{"compound": "monoclinic Cd2Zn4STe2Se3", "space_group": "#8", "system": "under biaxial strain of -3% in the (001) plane", "method": "HSE", "d_max from S to its first coordination shell [angstrom]": 2.532, "perpendicular strain ε⊥ along the (001) normal [%]": 2.207}
{"compound": "tetragonal CS2", "space_group": "#136", "system": "pressurized to 2 GPa", "method": "HSE06+D3", "remark": "without LO-TO splitting", "highest optical phonon frequency at Γ [cm^-1]": 1550, "experiment": "CS2 (Cmce) at ambient pressure: highest zone-centre phonon 1530 cm⁻¹ (ATR infrared)"}